First-principles data

- tetragonal RuTi3Zn2 [P4/mmm, #123]: AM05 calculated electronic band gap 0.00 eV
- hexagonal H6K2Zr [P-62m, #189]: PBEsol static dielectric constant 7.4
- ZrSiC2 [Cm]: PET-OMAD-S (machine-learned potential) Hill shear modulus 62.48 GPa, Young's modulus (Voigt–Reuss–Hill average) 166.4 GPa, polycrystalline Poisson's ratio ν (Hill average) 0.332, polycrystalline longitudinal elastic wave velocity vl 7.143 km/s, shear sound speed (polycrystalline) 3.583 km/s, Debye temperature ΘD from the average sound velocity 519.3 K
- tetragonal Ag2BaSn2 [I4/mmm, #139]: r2SCAN V/N 27.0 Å³/atom; vs measured: volume 26.26 Å³/atom (diffraction)